Computed values

crystal  space group  case  method  remark  atomic volume [Å^3/atom]  measured
GaN  -  -  PET-OMAD-S (machine-learned potential)  -  11.4  volume 11.52 Å³/atom (diffraction)
PbMg2SeTe2  Imm2  -  PBEsol  -  34.8  -
Zn4S3Te  Cm  -  PBEsol  -  21.2  -
MgAg4Cd2Sn  R-3m  -1.5% [0001] uniaxial strain  PBE  -  19.9  -
Al  -  -  SCAN  -  16.0  volume 16.60 Å³/atom (diffraction)
TaIrCoNi  Pmmm  -  SevenNet-l3i5 (machine-learned potential)  -  13.3  -
SnSi2Ge3  C222  -  PBEsol  -  23.5  -
Ba2TiSnO6  P4/mmm  -  LAK  -  13.8  -
NaPbAs  P4/nmm  -  SevenNet-0 (machine-learned potential)  doubtful: it relaxed to a cell whose proportions differ from the given one's by over 8%  28.7  -
ZrMo3S8  P-6m2  -  PBE+D3(BJ)  -  18.2  -
Mo3FeN4  P2/m  +1.5% [010] uniaxial strain  PBE  -  9.9  -
V5Co4As4  I4/m  -  PBE  -  13.1  -
BaSrTi2O6  I4mm  -  rigid-ion Morse (force field)  doubtful  12.5  -
gamma-TiCu  -  4 GPa  EAM (force field)  -  14.3  TiCu (P4/nmm) at ambient pressure: volume 14.22 Å³/atom (diffraction)
ZnCdC2O6  R-3  -  PBE  -  10.9  -
Ge3Si5  P3m1  under biaxial strain of -1% in the (0001) plane  Tersoff (force field)  -  20.6  -